{"formula": "monoclinic PbMgKCs", "sg": "P21/m, no. 11", "xc": "r2SCANh", "calculated width of the largest electronic gap close to EF [eV]": 0.632, "calculated energy gap between occupied and unoccupied states [eV]": 0.632}
{"formula": "monoclinic Zn2Mg2Se3Te", "sg": "Cm, no. 8", "case": "(0 1 0) face, 8.3-Å-thick slab", "xc": "HISS", "calculated min. direct gap [eV]": 3.558}
{"formula": "tetragonal ordered CoGa0.8Al0.2", "sg": "P4/mmm, no. 123", "case": "(1 0 1) face, 11.1-Å-thick slab", "xc": "DFT (LDA)", "DOS within ~0.2 eV of EF [states/eV per atom]": 0.883, "highest spin magnetic moment among all atomic sites [Bohr magnetons]": 1.470}
{"formula": "trigonal Pb2MgS3", "sg": "P-3m1, no. 164", "xc": "PET-MAD-S 1.6 (machine-learned potential)", "enthalpy of formation [eV per atom]": -0.99}
{"formula": "Sc2NbSi2", "sg": "P4/mbm", "case": "Hf substituting for Sc, 1 in 12", "xc": "DFT (LDA)", "DOS within ~0.4 eV of EF [states/eV per atom]": 0.806}
{"formula": "BaPd2SnSb", "sg": "P21/m", "case": "(010) surface, 4.7 Å film", "xc": "DFT (PBEsol)", "calculated bandgap energy [eV]": 0.00}
{"formula": "Ni5Ge3", "sg": "P63/mcm", "case": "neutral Ni interstitial, 32-atom cell", "xc": "DFT (LDA)", "DOS within ~0.4 eV of EF [states/eV per atom]": 0.479}
{"formula": "trigonal WMoBaO6", "sg": "P312, no. 149", "xc": "DFT (PBEsol)", "remark": "doubtful: the cell and its end members may not have kept one structure", "mixing energy relative to BaW2O6 and BaMo2O6 in the C2/m structure [meV/atom]": 66.85}
{"formula": "monoclinic RhRuTe4", "sg": "P21/c, no. 14", "xc": "DFT (PBEsol)", "DOS within ~0.4 eV of EF [states/eV per atom]": 0.509, "Hill-averaged shear modulus GH [GPa]": 70.04, "VRH Young's modulus [GPa]": 176.1, "νH": 0.257, "polycrystalline P-wave velocity [km s⁻¹]": 4.864, "aggregate shear-wave velocity VS [km s⁻¹]": 2.782}
{"formula": "monoclinic ZnHg3Se2Te2", "sg": "Pm, no. 6", "case": "neutral mercury vacancy (site 1 of 3), pure-element reservoirs, 32-atom supercell", "xc": "DFT (r2SCAN)", "formation energy [eV]": 1.15}
{"formula": "monoclinic ZrGeO4 (zirconium orthogermanate)", "sg": "C2/c, no. 15", "case": "iridium substituting for germanium, 1-in-4 replacement", "xc": "r2SCAN+rVV10", "remark": "doubtful", "calculated width of the largest electronic gap close to EF [eV]": 1.325}
{"formula": "chalcopyrite AgInS2", "sg": "I-42d", "case": "Zr substituting for In, 1 in 8", "xc": "DFT (PBEsol)", "calculated width of the largest electronic gap close to EF [eV]": 0.543, "calculated energy gap between occupied and unoccupied states [eV]": 0.000, "lab value": "undoped AgInS2 (chalcopyrite, I-42d): band gap 1.87 eV (direct)"}
{"formula": "orthorhombic Pb2Si2GeC3", "sg": "Amm2, no. 38", "xc": "DFT (r2SCAN)", "remark": "doubtful: the cell and its end members may not have kept one structure", "mixing energy relative to PbSiGe2 and PbSiC2 in the Amm2 structure [meV/atom]": 57.99}
{"formula": "orthorhombic ordered In0.5Ga0.5Sb", "sg": "Pmc21, no. 26", "case": "(1 1 0) face, 3.9-Å-thick slab", "xc": "hybrid DFT (HSE06)", "calculated min. direct gap [eV]": 2.103, "lab value": "bulk In0.5Ga0.5Sb (alloy, F-43m): band gap 0.34 eV"}
{"formula": "tetragonal Al6Ni4CoIr", "sg": "I4mm, no. 107", "case": "neutral antisite nickel on the aluminum sublattice (next to 6 Al, 2 Co, 2 Ir and 4 Ni), 24-atom supercell", "xc": "DFT (r2SCAN)", "average outward displacement of the defect's nearest neighbors [angstrom]": -0.007, "maximum change in position of a host atom [angstrom]": 0.059}
{"formula": "tetragonal Zn2PdZr2", "sg": "P4/mbm, no. 127", "case": "(1 0 1) face, 10.0-Å-thick slab", "xc": "OFR2", "DOS within ~0.2 eV of EF [states/eV per atom]": 0.831}
{"formula": "CsGdZnTe3", "sg": "Cmcm", "case": "I substituting for Te (4-fold site), 1 in 18", "xc": "DFT (PBEsol)", "calculated width of the largest electronic gap close to EF [eV]": 1.220, "calculated energy gap between occupied and unoccupied states [eV]": 0.000, "lab value": "undoped CsGdZnTe3 (Cmcm): band gap 2.13 eV (single crystal, single-crystal optical absorption)"}
{"formula": "Sc4Ru2NiGa", "sg": "R-3m", "xc": "r2SCAN+rVV10", "DOS within ~0.4 eV of EF [states/eV per atom]": 0.484}
{"formula": "TlInF3", "sg": "I4/mmm", "case": "(100) surface, 4.3 Å film", "xc": "hybrid DFT (HSE06)", "electron affinity [eV]": 2.44}
{"formula": "hexagonal NbZrHf2N4", "sg": "P-6m2, no. 187", "case": "(11-20) face, 4.6-Å-thick slab", "xc": "HISS", "DOS within ~0.2 eV of EF [states/eV per atom]": 0.515}
{"formula": "tetragonal Zn2Au2La", "sg": "I4/mmm, no. 139", "case": "(1 0 0) face, 6.1-Å-thick slab", "xc": "hybrid DFT (HSE06)", "DOS within ~0.2 eV of EF [states/eV per atom]": 0.530}
{"formula": "Ti8ZnSb2", "sg": "C2/m", "case": "(001) surface, 12.7 Å film", "xc": "PET-MAD-S 1.6 (machine-learned potential)", "surface energy [J/m²]": 1.53}
{"formula": "monoclinic InNbO4 (indium orthoniobate)", "sg": "C2/m, no. 12", "case": "(1 1 0) face, 11.1-Å-thick slab", "xc": "DFT (r2SCAN)", "electron affinity [eV]": 3.39}
{"formula": "Cd5Hg7S12", "sg": "Pm", "xc": "WC", "remark": "doubtful: it includes the strain energy of another functional's geometry", "enthalpy of formation [eV per atom]": -0.45}
{"formula": "Mg2In9Ga", "sg": "P4/mmm", "xc": "OFR2", "remark": "doubtful: it includes the strain energy of another functional's geometry", "enthalpy of formation [eV per atom]": -0.01}
{"formula": "orthorhombic Ga8Co2Mn", "sg": "Cmmm, no. 65", "case": "(1 1 0) face, 6.4-Å-thick slab", "xc": "DFT (PBEsol)", "surface energy [J/m²]": 1.31}
{"formula": "tetragonal Ir3RuCa2Si4", "sg": "P-4m2, no. 115", "case": "lanthanum substituting for calcium, 1-in-8 replacement", "xc": "DFT (r2SCAN)", "energy of substitution [eV]": -0.67}
{"formula": "ZrTi4N2", "sg": "R-3m", "case": "neutral Zr-on-Ti antisite (site 1 of 2), 28-atom cell, from the pure elements", "xc": "DFT (r2SCAN)", "formation energy [eV]": 0.35}
{"formula": "TiMnRuAl", "sg": "F-43m", "case": "(110) surface, 6.3 Å film", "xc": "PBEsol+DMFT", "long-time d-shell moment in the paramagnet (maximum over sites) [Bohr magnetons]": 3.255, "maximum equal-time d-shell moment [Bohr magnetons]": 3.455}
{"formula": "monoclinic SnGeBi2Se5", "sg": "Cm, no. 8", "xc": "rSCAN", "calculated min. direct gap [eV]": 0.496}
{"formula": "KNaSn2Cl6", "sg": "R3", "case": "neutral Na-on-Sn antisite (3-fold site), 30-atom cell", "xc": "DFT (PBEsol)", "remark": "doubtful: the moment doesn't fit the electron count, so bands are partly filled on this k-mesh", "net magnetic moment of the simulation cell (spin only) [Bohr magnetons]": 0.556, "highest spin magnetic moment among all atomic sites [Bohr magnetons]": 0.124}
{"formula": "triclinic Cd2Pb4O4BrCl3", "sg": "P1, no. 1", "xc": "DFT (LDA)", "remark": "doubtful: it includes the strain energy of another functional's geometry", "mixing energy relative to Pb2CdO2Cl2 and Pb2CdO2Br2 in the C2/m structure [meV/atom]": 1.710}